Computed values

With PBE+D3(BJ), we obtain for SnCuO2 in P4mm a ⟨vF⟩ of 3.530 10⁵ m/s.
Calculations on h-BN in P6₃/mmc with PBEsol yield a computed band-gap energy of 3.44 eV. Measurements on it find a band gap of 6.4 eV (hexagonal, approximate).
Calculations on InN ((0001) in-plane biaxial strain of -1.5%) with PET-OMat-S+D3(BJ) (machine-learned potential) yield a frequency of the lowest Γ-point optical mode (negative values denote imaginary frequencies) of 78.68 1/cm.
With PBE, we obtain for N₅NbTi₄ in R3̄m (uniaxial strain ε = +1.5% along [112̄0]) an average DOS within approximately ±0.2 eV of the Fermi level of 0.422 states/eV per atom, a strain energy per atom of 2.778 meV atom⁻¹ and a uniaxial stress (tension positive) of 5.944 GPa.
Calculations on MoSe₄W in Pmma with GFN1-xTB (tight binding) yield a computed band-gap energy of 1.20 eV. When Mo0.5W0.5Se2 (monolayer, P63/mmc) is measured, the optical gap is 1.57 eV (monolayer, 300 K, photoluminescence).
Calculations on Al3V3N8 in P-6 with PBEsol (remark: doubtful) yield an average DOS within approximately ±0.4 eV of the Fermi level of 0.159 states/eV per atom.
Calculations on beta-N₄Si₃ (shear strain of +4.5% between the [112̄0] and [11̄00] directions) with HSE06@PBE yield a computed Eg^dir of 6.023 eV. As measured, unstrained N4Si3 (cubic spinel, Fd-3m) has a band gap of 4.8 eV (powder, soft X-ray absorption and emission spectroscopy).
Calculations on Sn in R-3m with PBEsol (remark: doubtful) yield a ⟨vF⟩ of 14.07 10⁵ m/s.
With PBE, we obtain for Hf₂N₄Sn in Imma a hole effective mass (harmonic mean over directions) of 0.587 m_0.
With optB88-vdW, we obtain for Sc2TiSiO7 in Cm (+1% uniaxial strain along [100]) (remark: doubtful) a hole effective mass (harmonic mean over directions) of 5.259 m_0.
Calculations on Fe₄LiNa₃O₈ in C2/m with r2SCAN yield a net spin moment of 0.00 μB/atom.
With GLLB-SC, we obtain for natroxalate (CNaO₂) an average electron effective mass of 3.27 m_0.
Calculations on CuIrNiRu in F4̄3m with PET-OMat-S (machine-learned potential) yield a ΔEf of 0.28 eV per atom.
Calculations on Re₄Se₃Te₅ in Pm with SCAN yield an average DOS within approximately ±0.4 eV of the Fermi level of 0.486 states/eV per atom.
With PBE, we obtain for GeN₈Si₄Zr in Pm a computed band-gap energy of 2.47 eV.
With PW91, we obtain for a sheet of CoCl2 (-0.75% uniaxial strain along a shortest lattice vector) a frequency of the lowest Γ-point optical mode (negative values denote imaginary frequencies) of 152.3 1/cm.
With PET-MAD-S 1.6+D3(BJ) (machine-learned potential), we obtain for SbScSeTe₂ in Cm (remark: without LO-TO splitting) a highest optical phonon frequency at Γ of 246 1/cm.
With GW (G0W0 from PBE), we obtain for CdH₂O₂ in Cm (uniaxial strain ε = +2% along [100]) a computed band-gap energy of 3.24 eV. Experimentally, CdH2O2 (P-3m1) has a band gap of 4.45 eV (nanostructure, 40 nm, optical absorption).
With rigid-ion Morse (force field), we obtain for Ba₄O₁₂TiZr₃ in P4/mmm a mean atomic volume of 14.3 Å³ per atom.
Calculations on Co₅Cu in P6̄2m (+3.6% strain along the [11̄00] axis, no transverse cell relaxation) with LDA yield a net spin moment of 1.30 μB/atom.
With PBE, we obtain for Cl₈CsRb in Pc ((100) in-plane biaxial strain of -1.5%) a strain energy per atom of 0.679 meV atom⁻¹ and a mean in-plane stress σ∥ (positive = tensile) of -0.098 GPa.
Calculations on AuAg in R-3m with PBE yield a cell length a of 2.930 angstrom, a lattice constant c of 14.49 angstrom, a ρ of 14.10 g/cm3, an average nearest-neighbor distance of 2.930 angstrom and a shortest interatomic distance involving Au of 2.930 angstrom.
With PBEsol, we obtain for Mn₂SSe in C222 (shear strain of +3.38% between the [001] and [100] directions) a largest on-site spin moment of 3.935 μB.
Calculations on BaMnZn₂ in P4/mmm (spins antiparallel between neighbouring (100) planes) with PBE yield a net spin moment of 0.00 μB/atom.
Calculations on Al₅AsP₄ in I4̄ (in the Al₅P₄Sb lattice) with PBEsol yield a frequency of the lowest Γ-point optical mode (negative values denote imaginary frequencies) of 137.4 1/cm.
With PET-OMAD-S (machine-learned potential), we obtain for PbSe in Fm3̄m (in the BaSe lattice) a B0 of 16 GPa. Experiment gives unstrained PbSe (phase not stated) a bulk modulus of 54.1 GPa (298 K, adiabatic).
With r2SCAN, we obtain for CoH₃Zr in Cmcm (without spin polarization) an average DOS within approximately ±0.2 eV of the Fermi level of 0.490 states/eV per atom and a relative energy (reference: run with ferromagnetic initial moments) of 154.7 meV per Co atom.
With PET-MAD-S 1.6+D3(BJ) (machine-learned potential), we obtain for BrIMg in P3m1 (uniaxial strain ε = -1.6% along [112̄0]) a strain energy per atom of 1.412 meV atom⁻¹ and a uniaxial stress (tension positive) of -0.924 GPa.
Calculations on Mo₄S₁₀W in Cm ((100) in-plane biaxial strain of +3%) with PBE+D3(BJ) yield a largest Mo–ligand distance in the first coordination shell of 2.423 angstrom and an out-of-plane strain ε⊥ for the (100) orientation of -1.086 %.
Calculations on HfO₈Sn₃ in P2/m ((001) in-plane biaxial strain of +2.4%) with PBEsol yield an average electron effective mass of 0.23 m_0.
With PBE, we obtain for Pb₈S₂Se₃Te₃ in Pm a ⟨d⟩ from the Pb site to its 4 NNs of 3.059 angstrom.
With LDA, we obtain for rock-salt AlN a computed Eg^dir of 6.063 eV. Measurements on AlN (F-43m) find a smallest direct gap of 5.93 eV (film, spectroscopic ellipsometry).